AlNa$_{3}$P$_{2}$ (Ibam) by DFT-r2SCAN -> BTE-calculated LTC along the a axis at 300 K using r2SCAN 1.34 W m⁻¹ K⁻¹, lattice contribution to the thermal conductivity along b at 300 K (Boltzmann transport, r2SCAN meta-GGA) 1.44 W m⁻¹ K⁻¹, c-axis phonon thermal conductivity κ$_{ph}$ at T = 300 K (Boltzmann transport equation, r²SCAN meta-GGA) 1.97 W m⁻¹ K⁻¹, Λ$_{50}$ at 300 K (phonon BTE, r2SCAN) 4.3 nm, isotropic average of the lattice thermal conductivity tensor at 300 K without isotopic disorder (phonon Boltzmann equation, r2SCAN meta-GGA) 1.58 W m⁻¹ K⁻¹, fractional four-phonon contribution to the inverse lifetime of heat-carrying phonons at 300 K from Boltzmann transport theory at the r2SCAN level 17.9 %
CuMg2InS4 (I-42m) by r²SCAN+rVV10 -> BTE-calculated LTC along the a axis at 300 K using r2SCAN 9.35 W m⁻¹ K⁻¹, lattice contribution to the thermal conductivity along b at 300 K (Boltzmann transport, r2SCAN meta-GGA) 9.35 W m⁻¹ K⁻¹, c-axis phonon thermal conductivity κ$_{ph}$ at T = 300 K (Boltzmann transport equation, r²SCAN meta-GGA) 7.04 W m⁻¹ K⁻¹, Λ$_{50}$ at 300 K (phonon BTE, r2SCAN) 111.6 nm, isotropic average of the lattice thermal conductivity tensor at 300 K without isotopic disorder (phonon Boltzmann equation, r2SCAN meta-GGA) 8.65 W m⁻¹ K⁻¹, Γ$_{4ph}$/Γ$_{total}$ of heat-carrying phonons (r2SCAN+vdW, 300 K) 16.5 %
antifluorite magnesium germanide (Fm$\bar{3}$m) by DFT-r2SCAN -> BTE-calculated LTC along the a axis at 300 K using r2SCAN 10.14 W m⁻¹ K⁻¹, lattice contribution to the thermal conductivity along b at 300 K (Boltzmann transport, r2SCAN meta-GGA) 10.14 W m⁻¹ K⁻¹, c-axis phonon thermal conductivity κ$_{ph}$ at T = 300 K (Boltzmann transport equation, r²SCAN meta-GGA) 10.14 W m⁻¹ K⁻¹, Λ$_{50}$ at 300 K (phonon BTE, r2SCAN) 14.6 nm, isotropic average of the lattice thermal conductivity tensor at 300 K without isotopic disorder (phonon Boltzmann equation, r2SCAN meta-GGA) 10.85 W m⁻¹ K⁻¹, fractional four-phonon contribution to the inverse lifetime of heat-carrying phonons at 300 K from Boltzmann transport theory at the r2SCAN level 7.9 %; vs lab value: thermal conductivity = 0.0628 W/(cm K), thermal conductivity = 6.6 W/(m K) (300 K)
diamond cubic silicon (Fd$\bar{3}$m) by DFT-r2SCAN -> BTE-calculated LTC along the a axis at 300 K using r2SCAN 159.79 W m⁻¹ K⁻¹, lattice contribution to the thermal conductivity along b at 300 K (Boltzmann transport, r2SCAN meta-GGA) 159.79 W m⁻¹ K⁻¹, c-axis phonon thermal conductivity κ$_{ph}$ at T = 300 K (Boltzmann transport equation, r²SCAN meta-GGA) 159.79 W m⁻¹ K⁻¹, Λ$_{50}$ at 300 K (phonon BTE, r2SCAN) 446.6 nm, isotropic average of the lattice thermal conductivity tensor at 300 K without isotopic disorder (phonon Boltzmann equation, r2SCAN meta-GGA) 169.56 W m⁻¹ K⁻¹, fractional four-phonon contribution to the inverse lifetime of heat-carrying phonons at 300 K from Boltzmann transport theory at the r2SCAN level 7.1 %; vs lab value: thermal conductivity = 1.45 W/(cm K) (diamond, 300 K), thermal conductivity = 1.57 W/(cm K) (diamond)
BaTa2O6 (P-31m) by DFT-r2SCAN -> BTE-calculated LTC along the a axis at 300 K using r2SCAN 3.91 W m⁻¹ K⁻¹, lattice contribution to the thermal conductivity along b at 300 K (Boltzmann transport, r2SCAN meta-GGA) 3.91 W m⁻¹ K⁻¹, c-axis phonon thermal conductivity κ$_{ph}$ at T = 300 K (Boltzmann transport equation, r²SCAN meta-GGA) 1.84 W m⁻¹ K⁻¹, Λ$_{50}$ at 300 K (phonon BTE, r2SCAN) 12.8 nm, isotropic average of the lattice thermal conductivity tensor at 300 K without isotopic disorder (phonon Boltzmann equation, r2SCAN meta-GGA) 3.22 W m⁻¹ K⁻¹, fractional four-phonon contribution to the inverse lifetime of heat-carrying phonons at 300 K from Boltzmann transport theory at the r2SCAN level 15.7 %
rhombohedral yttrium oxyfluoride (R$\bar{3}$m) by DFT-r2SCAN -> BTE-calculated LTC along the a axis at 300 K using r2SCAN 8.46 W m⁻¹ K⁻¹, lattice contribution to the thermal conductivity along b at 300 K (Boltzmann transport, r2SCAN meta-GGA) 8.46 W m⁻¹ K⁻¹, c-axis phonon thermal conductivity κ$_{ph}$ at T = 300 K (Boltzmann transport equation, r²SCAN meta-GGA) 5.85 W m⁻¹ K⁻¹, Λ$_{50}$ at 300 K (phonon BTE, r2SCAN) 20.3 nm, isotropic average of the lattice thermal conductivity tensor at 300 K without isotopic disorder (phonon Boltzmann equation, r2SCAN meta-GGA) 7.59 W m⁻¹ K⁻¹, fractional four-phonon contribution to the inverse lifetime of heat-carrying phonons at 300 K from Boltzmann transport theory at the r2SCAN level 5.5 %
cubic BaSnO3 (Pm-3m) by DFT-r2SCAN -> BTE-calculated LTC along the a axis at 300 K using r2SCAN 8.47 W m⁻¹ K⁻¹, lattice contribution to the thermal conductivity along b at 300 K (Boltzmann transport, r2SCAN meta-GGA) 8.47 W m⁻¹ K⁻¹, c-axis phonon thermal conductivity κ$_{ph}$ at T = 300 K (Boltzmann transport equation, r²SCAN meta-GGA) 8.47 W m⁻¹ K⁻¹, Λ$_{50}$ at 300 K (phonon BTE, r2SCAN) 15.4 nm, isotropic average of the lattice thermal conductivity tensor at 300 K without isotopic disorder (phonon Boltzmann equation, r2SCAN meta-GGA) 8.56 W m⁻¹ K⁻¹, fractional four-phonon contribution to the inverse lifetime of heat-carrying phonons at 300 K from Boltzmann transport theory at the r2SCAN level 11.7 %; vs lab value: thermal conductivity = 9.7 W/(m K) (cubic, ceramic, 298 K), thermal conductivity = 9.7 W/(m K) (cubic, ceramic, 298 K, about 95% dense, laser flash)
CuIn5Te8 (C2) by r²SCAN+rVV10 -> BTE-calculated LTC along the a axis at 300 K using r2SCAN 2.76 W m⁻¹ K⁻¹, lattice contribution to the thermal conductivity along b at 300 K (Boltzmann transport, r2SCAN meta-GGA) 2.83 W m⁻¹ K⁻¹, c-axis phonon thermal conductivity κ$_{ph}$ at T = 300 K (Boltzmann transport equation, r²SCAN meta-GGA) 2.87 W m⁻¹ K⁻¹, Λ$_{50}$ at 300 K (phonon BTE, r2SCAN) 61.8 nm, isotropic average of the lattice thermal conductivity tensor at 300 K without isotopic disorder (phonon Boltzmann equation, r2SCAN meta-GGA) 2.85 W m⁻¹ K⁻¹, fractional four-phonon contribution to the inverse lifetime of heat-carrying phonons at 300 K from Boltzmann transport theory at the r2SCAN level 12.2 %
Ca4BiI5 (C2/m) by DFT-r2SCAN -> BTE-calculated LTC along the a axis at 300 K using r2SCAN 0.84 W m⁻¹ K⁻¹, lattice contribution to the thermal conductivity along b at 300 K (Boltzmann transport, r2SCAN meta-GGA) 1.59 W m⁻¹ K⁻¹, c-axis phonon thermal conductivity κ$_{ph}$ at T = 300 K (Boltzmann transport equation, r²SCAN meta-GGA) 0.58 W m⁻¹ K⁻¹, Λ$_{50}$ at 300 K (phonon BTE, r2SCAN) 14.2 nm, isotropic average of the lattice thermal conductivity tensor at 300 K without isotopic disorder (phonon Boltzmann equation, r2SCAN meta-GGA) 0.99 W m⁻¹ K⁻¹, fractional four-phonon contribution to the inverse lifetime of heat-carrying phonons at 300 K from Boltzmann transport theory at the r2SCAN level 15.1 %
Au$_{3}$Y$_{3}$Sb$_{4}$ (I$\bar{4}$3d) by DFT-r2SCAN -> BTE-calculated LTC along the a axis at 300 K using r2SCAN 1.37 W m⁻¹ K⁻¹, lattice contribution to the thermal conductivity along b at 300 K (Boltzmann transport, r2SCAN meta-GGA) 1.37 W m⁻¹ K⁻¹, c-axis phonon thermal conductivity κ$_{ph}$ at T = 300 K (Boltzmann transport equation, r²SCAN meta-GGA) 1.37 W m⁻¹ K⁻¹, Λ$_{50}$ at 300 K (phonon BTE, r2SCAN) 48.7 nm, fractional four-phonon contribution to the inverse lifetime of heat-carrying phonons at 300 K from Boltzmann transport theory at the r2SCAN level 5.3 %, highest principal lattice thermal conductivity (LTC) at 300 K from an r2SCAN phonon BTE calculation 1.37 W m⁻¹ K⁻¹
β-yttrium fluoride by DFT-r2SCAN -> BTE-calculated LTC along the a axis at 300 K using r2SCAN 5.01 W m⁻¹ K⁻¹, lattice contribution to the thermal conductivity along b at 300 K (Boltzmann transport, r2SCAN meta-GGA) 4.95 W m⁻¹ K⁻¹, c-axis phonon thermal conductivity κ$_{ph}$ at T = 300 K (Boltzmann transport equation, r²SCAN meta-GGA) 3.16 W m⁻¹ K⁻¹, Λ$_{50}$ at 300 K (phonon BTE, r2SCAN) 11.4 nm, isotropic average of the lattice thermal conductivity tensor at 300 K without isotopic disorder (phonon Boltzmann equation, r2SCAN meta-GGA) 4.37 W m⁻¹ K⁻¹, fractional four-phonon contribution to the inverse lifetime of heat-carrying phonons at 300 K from Boltzmann transport theory at the r2SCAN level 6.3 %
ordered In$_{1.5}$Ga$_{0.5}$O$_{3}$ (R$\bar{3}$) by DFT-r2SCAN -> BTE-calculated LTC along the a axis at 300 K using r2SCAN 12.47 W m⁻¹ K⁻¹, lattice contribution to the thermal conductivity along b at 300 K (Boltzmann transport, r2SCAN meta-GGA) 12.47 W m⁻¹ K⁻¹, c-axis phonon thermal conductivity κ$_{ph}$ at T = 300 K (Boltzmann transport equation, r²SCAN meta-GGA) 10.46 W m⁻¹ K⁻¹, Λ$_{50}$ at 300 K (phonon BTE, r2SCAN) 112.3 nm, isotropic average of the lattice thermal conductivity tensor at 300 K without isotopic disorder (phonon Boltzmann equation, r2SCAN meta-GGA) 11.82 W m⁻¹ K⁻¹, fractional four-phonon contribution to the inverse lifetime of heat-carrying phonons at 300 K from Boltzmann transport theory at the r2SCAN level 3.0 %
ABW-type AlCsSiO$_{4}$ by DFT-r2SCAN -> BTE-calculated LTC along the a axis at 300 K using r2SCAN 0.98 W m⁻¹ K⁻¹, lattice contribution to the thermal conductivity along b at 300 K (Boltzmann transport, r2SCAN meta-GGA) 2.35 W m⁻¹ K⁻¹, c-axis phonon thermal conductivity κ$_{ph}$ at T = 300 K (Boltzmann transport equation, r²SCAN meta-GGA) 2.45 W m⁻¹ K⁻¹, Λ$_{50}$ at 300 K (phonon BTE, r2SCAN) 2.0 nm, isotropic average of the lattice thermal conductivity tensor at 300 K without isotopic disorder (phonon Boltzmann equation, r2SCAN meta-GGA) 1.94 W m⁻¹ K⁻¹, fractional four-phonon contribution to the inverse lifetime of heat-carrying phonons at 300 K from Boltzmann transport theory at the r2SCAN level 22.6 %
CsErCdTe3 (Cmcm) by r²SCAN+rVV10 -> BTE-calculated LTC along the a axis at 300 K using r2SCAN 1.63 W m⁻¹ K⁻¹, lattice contribution to the thermal conductivity along b at 300 K (Boltzmann transport, r2SCAN meta-GGA) 0.47 W m⁻¹ K⁻¹, c-axis phonon thermal conductivity κ$_{ph}$ at T = 300 K (Boltzmann transport equation, r²SCAN meta-GGA) 1.18 W m⁻¹ K⁻¹, Λ$_{50}$ at 300 K (phonon BTE, r2SCAN) 15.9 nm, isotropic average of the lattice thermal conductivity tensor at 300 K without isotopic disorder (phonon Boltzmann equation, r2SCAN meta-GGA) 1.10 W m⁻¹ K⁻¹, fractional four-phonon contribution to the inverse lifetime of heat-carrying phonons at 300 K from Boltzmann transport theory at the r2SCAN level 12.8 %
Ga2AlN3 (Imm2) by DFT-r2SCAN -> BTE-calculated LTC along the a axis at 300 K using r2SCAN 149.82 W m⁻¹ K⁻¹, lattice contribution to the thermal conductivity along b at 300 K (Boltzmann transport, r2SCAN meta-GGA) 114.22 W m⁻¹ K⁻¹, c-axis phonon thermal conductivity κ$_{ph}$ at T = 300 K (Boltzmann transport equation, r²SCAN meta-GGA) 116.92 W m⁻¹ K⁻¹, Λ$_{50}$ at 300 K (phonon BTE, r2SCAN) 376.0 nm, isotropic average of the lattice thermal conductivity tensor at 300 K without isotopic disorder (phonon Boltzmann equation, r2SCAN meta-GGA) 137.00 W m⁻¹ K⁻¹, fractional four-phonon contribution to the inverse lifetime of heat-carrying phonons at 300 K from Boltzmann transport theory at the r2SCAN level 2.5 %
RuSi$_{4}$P$_{4}$ (P1) by DFT-r2SCAN -> BTE-calculated LTC along the a axis at 300 K using r2SCAN 42.08 W m⁻¹ K⁻¹, lattice contribution to the thermal conductivity along b at 300 K (Boltzmann transport, r2SCAN meta-GGA) 41.60 W m⁻¹ K⁻¹, c-axis phonon thermal conductivity κ$_{ph}$ at T = 300 K (Boltzmann transport equation, r²SCAN meta-GGA) 40.73 W m⁻¹ K⁻¹, Λ$_{50}$ at 300 K (phonon BTE, r2SCAN) 210.1 nm, isotropic average of the lattice thermal conductivity tensor at 300 K without isotopic disorder (phonon Boltzmann equation, r2SCAN meta-GGA) 42.67 W m⁻¹ K⁻¹, fractional four-phonon contribution to the inverse lifetime of heat-carrying phonons at 300 K from Boltzmann transport theory at the r2SCAN level 2.2 %
SnBeCu$_{2}$S$_{4}$ (I$\bar{4}$2m) by DFT-r2SCAN -> BTE-calculated LTC along the a axis at 300 K using r2SCAN 7.24 W m⁻¹ K⁻¹, lattice contribution to the thermal conductivity along b at 300 K (Boltzmann transport, r2SCAN meta-GGA) 7.24 W m⁻¹ K⁻¹, c-axis phonon thermal conductivity κ$_{ph}$ at T = 300 K (Boltzmann transport equation, r²SCAN meta-GGA) 6.88 W m⁻¹ K⁻¹, Λ$_{50}$ at 300 K (phonon BTE, r2SCAN) 124.6 nm, isotropic average of the lattice thermal conductivity tensor at 300 K without isotopic disorder (phonon Boltzmann equation, r2SCAN meta-GGA) 7.21 W m⁻¹ K⁻¹, fractional four-phonon contribution to the inverse lifetime of heat-carrying phonons at 300 K from Boltzmann transport theory at the r2SCAN level 13.0 %
ordered Mg$_{0.4}$Cd$_{0.6}$Se (I$\bar{4}$m2) by DFT-r2SCAN -> BTE-calculated LTC along the a axis at 300 K using r2SCAN 6.02 W m⁻¹ K⁻¹, lattice contribution to the thermal conductivity along b at 300 K (Boltzmann transport, r2SCAN meta-GGA) 6.02 W m⁻¹ K⁻¹, c-axis phonon thermal conductivity κ$_{ph}$ at T = 300 K (Boltzmann transport equation, r²SCAN meta-GGA) 4.33 W m⁻¹ K⁻¹, Λ$_{50}$ at 300 K (phonon BTE, r2SCAN) 86.7 nm, isotropic average of the lattice thermal conductivity tensor at 300 K without isotopic disorder (phonon Boltzmann equation, r2SCAN meta-GGA) 5.59 W m⁻¹ K⁻¹, fractional four-phonon contribution to the inverse lifetime of heat-carrying phonons at 300 K from Boltzmann transport theory at the r2SCAN level 21.2 %
AlBa$_{3}$P$_{3}$ (Cmce) by r²SCAN+rVV10 -> BTE-calculated LTC along the a axis at 300 K using r2SCAN 1.37 W m⁻¹ K⁻¹, lattice contribution to the thermal conductivity along b at 300 K (Boltzmann transport, r2SCAN meta-GGA) 1.56 W m⁻¹ K⁻¹, c-axis phonon thermal conductivity κ$_{ph}$ at T = 300 K (Boltzmann transport equation, r²SCAN meta-GGA) 1.65 W m⁻¹ K⁻¹, Λ$_{50}$ at 300 K (phonon BTE, r2SCAN) 40.0 nm, isotropic average of the lattice thermal conductivity tensor at 300 K without isotopic disorder (phonon Boltzmann equation, r2SCAN meta-GGA) 1.53 W m⁻¹ K⁻¹, fractional four-phonon contribution to the inverse lifetime of heat-carrying phonons at 300 K from Boltzmann transport theory at the r2SCAN level 6.3 %
aluminum vanadate (AlVO$_{4}$) (P$\bar{1}$) by DFT-r2SCAN -> BTE-calculated LTC along the a axis at 300 K using r2SCAN 8.56 W m⁻¹ K⁻¹, lattice contribution to the thermal conductivity along b at 300 K (Boltzmann transport, r2SCAN meta-GGA) 8.21 W m⁻¹ K⁻¹, c-axis phonon thermal conductivity κ$_{ph}$ at T = 300 K (Boltzmann transport equation, r²SCAN meta-GGA) 7.16 W m⁻¹ K⁻¹, Λ$_{50}$ at 300 K (phonon BTE, r2SCAN) 71.9 nm, isotropic average of the lattice thermal conductivity tensor at 300 K without isotopic disorder (phonon Boltzmann equation, r2SCAN meta-GGA) 8.08 W m⁻¹ K⁻¹, fractional four-phonon contribution to the inverse lifetime of heat-carrying phonons at 300 K from Boltzmann transport theory at the r2SCAN level 6.9 %
Al$_{4}$Pr$_{3}$LaO$_{12}$ (R32) by DFT-r2SCAN -> BTE-calculated LTC along the a axis at 300 K using r2SCAN 7.18 W m⁻¹ K⁻¹, lattice contribution to the thermal conductivity along b at 300 K (Boltzmann transport, r2SCAN meta-GGA) 7.18 W m⁻¹ K⁻¹, c-axis phonon thermal conductivity κ$_{ph}$ at T = 300 K (Boltzmann transport equation, r²SCAN meta-GGA) 9.89 W m⁻¹ K⁻¹, Λ$_{50}$ at 300 K (phonon BTE, r2SCAN) 4.5 nm, isotropic average of the lattice thermal conductivity tensor at 300 K without isotopic disorder (phonon Boltzmann equation, r2SCAN meta-GGA) 8.09 W m⁻¹ K⁻¹, fractional four-phonon contribution to the inverse lifetime of heat-carrying phonons at 300 K from Boltzmann transport theory at the r2SCAN level 7.8 %
Na2PdC2 (P-3m1) by DFT-r2SCAN -> BTE-calculated LTC along the a axis at 300 K using r2SCAN 1.97 W m⁻¹ K⁻¹, lattice contribution to the thermal conductivity along b at 300 K (Boltzmann transport, r2SCAN meta-GGA) 1.97 W m⁻¹ K⁻¹, c-axis phonon thermal conductivity κ$_{ph}$ at T = 300 K (Boltzmann transport equation, r²SCAN meta-GGA) 13.18 W m⁻¹ K⁻¹, Λ$_{50}$ at 300 K (phonon BTE, r2SCAN) 20.4 nm, isotropic average of the lattice thermal conductivity tensor at 300 K without isotopic disorder (phonon Boltzmann equation, r2SCAN meta-GGA) 5.77 W m⁻¹ K⁻¹, fractional four-phonon contribution to the inverse lifetime of heat-carrying phonons at 300 K from Boltzmann transport theory at the r2SCAN level 20.8 %
layered monoclinic germanium disulfide by r²SCAN+rVV10 -> BTE-calculated LTC along the a axis at 300 K using r2SCAN 1.69 W m⁻¹ K⁻¹, lattice contribution to the thermal conductivity along b at 300 K (Boltzmann transport, r2SCAN meta-GGA) 1.64 W m⁻¹ K⁻¹, c-axis phonon thermal conductivity κ$_{ph}$ at T = 300 K (Boltzmann transport equation, r²SCAN meta-GGA) 0.53 W m⁻¹ K⁻¹, Λ$_{50}$ at 300 K (phonon BTE, r2SCAN) 16.0 nm, isotropic average of the lattice thermal conductivity tensor at 300 K without isotopic disorder (phonon Boltzmann equation, r2SCAN meta-GGA) 1.33 W m⁻¹ K⁻¹, fractional four-phonon contribution to the inverse lifetime of heat-carrying phonons at 300 K from Boltzmann transport theory at the r2SCAN level 17.3 %
GaYTeO$_{6}$ (P$\bar{3}$1c) by DFT-r2SCAN -> BTE-calculated LTC along the a axis at 300 K using r2SCAN 11.62 W m⁻¹ K⁻¹, lattice contribution to the thermal conductivity along b at 300 K (Boltzmann transport, r2SCAN meta-GGA) 11.62 W m⁻¹ K⁻¹, c-axis phonon thermal conductivity κ$_{ph}$ at T = 300 K (Boltzmann transport equation, r²SCAN meta-GGA) 9.16 W m⁻¹ K⁻¹, Λ$_{50}$ at 300 K (phonon BTE, r2SCAN) 54.6 nm, isotropic average of the lattice thermal conductivity tensor at 300 K without isotopic disorder (phonon Boltzmann equation, r2SCAN meta-GGA) 10.89 W m⁻¹ K⁻¹, fractional four-phonon contribution to the inverse lifetime of heat-carrying phonons at 300 K from Boltzmann transport theory at the r2SCAN level 2.6 %
ordered Mg$_{0.8}$Zn$_{0.2}$Se (R3m) by r²SCAN+rVV10 -> BTE-calculated LTC along the a axis at 300 K using r2SCAN 15.03 W m⁻¹ K⁻¹, lattice contribution to the thermal conductivity along b at 300 K (Boltzmann transport, r2SCAN meta-GGA) 15.03 W m⁻¹ K⁻¹, c-axis phonon thermal conductivity κ$_{ph}$ at T = 300 K (Boltzmann transport equation, r²SCAN meta-GGA) 10.80 W m⁻¹ K⁻¹, Λ$_{50}$ at 300 K (phonon BTE, r2SCAN) 69.7 nm, isotropic average of the lattice thermal conductivity tensor at 300 K without isotopic disorder (phonon Boltzmann equation, r2SCAN meta-GGA) 14.57 W m⁻¹ K⁻¹, fractional four-phonon contribution to the inverse lifetime of heat-carrying phonons at 300 K from Boltzmann transport theory at the r2SCAN level 16.3 %
Rb2ZrTe3 (P21/c) by r²SCAN+rVV10 -> BTE-calculated LTC along the a axis at 300 K using r2SCAN 0.35 W m⁻¹ K⁻¹, lattice contribution to the thermal conductivity along b at 300 K (Boltzmann transport, r2SCAN meta-GGA) 0.24 W m⁻¹ K⁻¹, c-axis phonon thermal conductivity κ$_{ph}$ at T = 300 K (Boltzmann transport equation, r²SCAN meta-GGA) 0.61 W m⁻¹ K⁻¹, Λ$_{50}$ at 300 K (phonon BTE, r2SCAN) 2.1 nm, isotropic average of the lattice thermal conductivity tensor at 300 K without isotopic disorder (phonon Boltzmann equation, r2SCAN meta-GGA) 0.38 W m⁻¹ K⁻¹, fractional four-phonon contribution to the inverse lifetime of heat-carrying phonons at 300 K from Boltzmann transport theory at the r2SCAN level 13.8 %
Ga$_{3}$CuAs$_{2}$Te$_{2}$ (P$\bar{4}$m2) by DFT-r2SCAN -> BTE-calculated LTC along the a axis at 300 K using r2SCAN 15.29 W m⁻¹ K⁻¹, lattice contribution to the thermal conductivity along b at 300 K (Boltzmann transport, r2SCAN meta-GGA) 15.29 W m⁻¹ K⁻¹, c-axis phonon thermal conductivity κ$_{ph}$ at T = 300 K (Boltzmann transport equation, r²SCAN meta-GGA) 9.42 W m⁻¹ K⁻¹, Λ$_{50}$ at 300 K (phonon BTE, r2SCAN) 98.0 nm, isotropic average of the lattice thermal conductivity tensor at 300 K without isotopic disorder (phonon Boltzmann equation, r2SCAN meta-GGA) 13.69 W m⁻¹ K⁻¹, fractional four-phonon contribution to the inverse lifetime of heat-carrying phonons at 300 K from Boltzmann transport theory at the r2SCAN level 12.0 %
Ag2ZnSiTe4 (I-4) by r²SCAN+rVV10 -> BTE-calculated LTC along the a axis at 300 K using r2SCAN 1.15 W m⁻¹ K⁻¹, lattice contribution to the thermal conductivity along b at 300 K (Boltzmann transport, r2SCAN meta-GGA) 1.15 W m⁻¹ K⁻¹, c-axis phonon thermal conductivity κ$_{ph}$ at T = 300 K (Boltzmann transport equation, r²SCAN meta-GGA) 1.00 W m⁻¹ K⁻¹, Λ$_{50}$ at 300 K (phonon BTE, r2SCAN) 38.8 nm, isotropic average of the lattice thermal conductivity tensor at 300 K without isotopic disorder (phonon Boltzmann equation, r2SCAN meta-GGA) 1.11 W m⁻¹ K⁻¹, fractional four-phonon contribution to the inverse lifetime of heat-carrying phonons at 300 K from Boltzmann transport theory at the r2SCAN level 26.7 %
monoclinic scandium oxyfluoride by DFT-r2SCAN -> BTE-calculated LTC along the a axis at 300 K using r2SCAN 6.52 W m⁻¹ K⁻¹, lattice contribution to the thermal conductivity along b at 300 K (Boltzmann transport, r2SCAN meta-GGA) 8.20 W m⁻¹ K⁻¹, c-axis phonon thermal conductivity κ$_{ph}$ at T = 300 K (Boltzmann transport equation, r²SCAN meta-GGA) 9.14 W m⁻¹ K⁻¹, Λ$_{50}$ at 300 K (phonon BTE, r2SCAN) 10.3 nm, isotropic average of the lattice thermal conductivity tensor at 300 K without isotopic disorder (phonon Boltzmann equation, r2SCAN meta-GGA) 8.02 W m⁻¹ K⁻¹, fractional four-phonon contribution to the inverse lifetime of heat-carrying phonons at 300 K from Boltzmann transport theory at the r2SCAN level 7.8 %
wurtzite-stannite copper cadmium germanium sulfide (Pmn2$_{1}$) by DFT-r2SCAN -> BTE-calculated LTC along the a axis at 300 K using r2SCAN 4.91 W m⁻¹ K⁻¹, lattice contribution to the thermal conductivity along b at 300 K (Boltzmann transport, r2SCAN meta-GGA) 3.88 W m⁻¹ K⁻¹, c-axis phonon thermal conductivity κ$_{ph}$ at T = 300 K (Boltzmann transport equation, r²SCAN meta-GGA) 4.77 W m⁻¹ K⁻¹, Λ$_{50}$ at 300 K (phonon BTE, r2SCAN) 147.5 nm, isotropic average of the lattice thermal conductivity tensor at 300 K without isotopic disorder (phonon Boltzmann equation, r2SCAN meta-GGA) 4.58 W m⁻¹ K⁻¹, fractional four-phonon contribution to the inverse lifetime of heat-carrying phonons at 300 K from Boltzmann transport theory at the r2SCAN level 15.9 %
RuTeSe (P2$_{1}$3) by DFT-r2SCAN -> BTE-calculated LTC along the a axis at 300 K using r2SCAN 15.02 W m⁻¹ K⁻¹, lattice contribution to the thermal conductivity along b at 300 K (Boltzmann transport, r2SCAN meta-GGA) 15.02 W m⁻¹ K⁻¹, c-axis phonon thermal conductivity κ$_{ph}$ at T = 300 K (Boltzmann transport equation, r²SCAN meta-GGA) 15.02 W m⁻¹ K⁻¹, Λ$_{50}$ at 300 K (phonon BTE, r2SCAN) 67.3 nm, isotropic average of the lattice thermal conductivity tensor at 300 K without isotopic disorder (phonon Boltzmann equation, r2SCAN meta-GGA) 16.81 W m⁻¹ K⁻¹, fractional four-phonon contribution to the inverse lifetime of heat-carrying phonons at 300 K from Boltzmann transport theory at the r2SCAN level 3.5 %
In$_{2}$Ag$_{2}$GeS$_{6}$ (Cc) by DFT-r2SCAN -> BTE-calculated LTC along the a axis at 300 K using r2SCAN 0.69 W m⁻¹ K⁻¹, lattice contribution to the thermal conductivity along b at 300 K (Boltzmann transport, r2SCAN meta-GGA) 0.53 W m⁻¹ K⁻¹, c-axis phonon thermal conductivity κ$_{ph}$ at T = 300 K (Boltzmann transport equation, r²SCAN meta-GGA) 0.78 W m⁻¹ K⁻¹, Λ$_{50}$ at 300 K (phonon BTE, r2SCAN) 49.4 nm, isotropic average of the lattice thermal conductivity tensor at 300 K without isotopic disorder (phonon Boltzmann equation, r2SCAN meta-GGA) 0.65 W m⁻¹ K⁻¹, fractional four-phonon contribution to the inverse lifetime of heat-carrying phonons at 300 K from Boltzmann transport theory at the r2SCAN level 18.6 %